DFT results

## orthorhombic BiZn (No. 61)
GGA-PBE results
volume: 28.1 Å³/atom
observed: BiZn (P63mc): volume = 33.44 Å³/atom (diffraction)

## trigonal Ga2InAs3 (No. 156)
SevenNet-l3i5 (machine-learned potential) results
volume: 25.7 Å³/atom

## Si3Ge (P3m1)
GFN1-xTB (tight binding) results
volume: 22.6 Å³/atom

## orthorhombic RbO (No. 71)
SevenNet-l3i5 (machine-learned potential) results
volume: 23.4 Å³/atom

## tetragonal Hg2TeSe (No. 115)
PET-OMAD-S (machine-learned potential) results
volume: 31.7 Å³/atom

## rhombohedral NiCo3Si4 (No. 146)
MACE-MPA-0 (machine-learned potential) results
volume: 10.8 Å³/atom

## trigonal GaSc2In3Cu6O12 (No. 162)
GGA-PBEsol results
volume: 12.9 Å³/atom

## hexagonal Be2K2AsP (No. 187)
PET-MAD-S 1.6 (machine-learned potential) results
volume: 21.7 Å³/atom